cubic BaTiO3 in Pm-3m, ε_biax = +1.6% in the (110) plane; CHGNet 0.3.0 (machine-learned potential); atomic volume 13 Å^3/atom [experiment: unstrained BaTiO3 (Pm-3m): volume = 12.86 Å³/atom (diffraction)]
Ti3Al5 in Pmmm; GGA-PBEsol; atomic volume 16 Å^3/atom
GaN in P63/mmc; rev-vdW-DF2; atomic volume 16 Å^3/atom [experiment: GaN (P63mc): volume = 11.52 Å³/atom (diffraction)]
VTa2NbC4 in Pmm2, [100] axis strained uniaxially by -0.75%; r²SCAN+rVV10; atomic volume 11 Å^3/atom
Zn5Se2Te3 in R3m, ε_biax = -3.6% in the (0001) plane; MACE-MPA-0 (machine-learned potential); atomic volume 26 Å^3/atom
RbMo2O6 in Fd-3m; PET-OMat-S (machine-learned potential); atomic volume 16 Å^3/atom
Hf4TiCN4 in R3m, -4.5% biaxial strain in the (10-10) plane; GGA-PBE; atomic volume 11 Å^3/atom
Sc2PBr2Cl in Pmmm, +1% biaxial strain in the (010) plane; PET-OMat-S (machine-learned potential); atomic volume 25 Å^3/atom
TiS2 in P-3m1; optB88-vdW; atomic volume 19 Å^3/atom [experiment: volume = 19.14 Å³/atom (diffraction)]
rutile GeO2 in P42/mnm; GGA-PBEsol; atomic volume 9 Å^3/atom [experiment: volume = 9.26 Å³/atom (diffraction)]
WS2 in P63/mmc, +2.4% uniaxial strain along [11-20]; GFN1-xTB (tight binding); atomic volume 17 Å^3/atom [experiment: unstrained WS2 (P63/mmc): volume = 17.68 Å³/atom (diffraction)]
Pt3Hg3Ga2 in Pm; PET-OMat-S (machine-learned potential); atomic volume 21 Å^3/atom